First-principles data

TiSnS4 (space group C2/m), sheet, 1 layer
functional: r2SCAN
CBM depth below vacuum: 6.36 eV

rutile tin dioxide, (1 1 0)-oriented surface, 16.8 Å thick
functional: LDA
ionisation energy: 7.71 eV
experimental value: SnO2 (rutile, P42/mnm): ionisation energy 8.5 eV

LiAgS (space group I4/mmm)
functional: PBE
elastic constant C33: 49.76 GPa
elastic constant C44: 1.26 GPa
maximum phonon frequency at Γ (simulation cell): 435.1 cm⁻¹
Poisson's ratio (Voigt–Reuss–Hill average): 0.407

orthorhombic copper germanium selenide (space group Imm2, No. 44)
functional: PBE
cell parameter a: 4.052 Å
cell length b: 11.88 Å
c-axis length: 5.599 Å
volumetric mass density: 5.379 g cm⁻³
mean nearest-neighbour (NN) spacing: 2.422 Å
shortest interatomic distance: 2.416 Å
experimental value: a = 5.589, c = 5.485 Å (298 K, on the paper's own axes), density 5.57 g/cm³

Li2Mg (space group Cmcm, No. 63), (1 0 0)-oriented surface, 4.9 Å thick
functional: PBE
γ_surf: 0.48 J/m2

Cd4SeTe3 (space group Cm), (010) surface, 4.6 Å film
functional: PBE
mean nearest-neighbour (NN) spacing: 2.702 Å
slab thickness between the outermost nuclei: 3.140 Å
shortest interatomic distance: 2.605 Å

MnP-type iridium monosilicide, (0 0 1)-oriented surface, 6.3 Å thick
functional: PBE
WF: 4.81 eV
experimental value: IrSi (Pnma): work function 5.08 eV (photoemission in UHV)

Heusler Ru2TiSn, (1 1 0)-oriented surface, 6.6 Å thick
functional: LDA
WF: 4.65 eV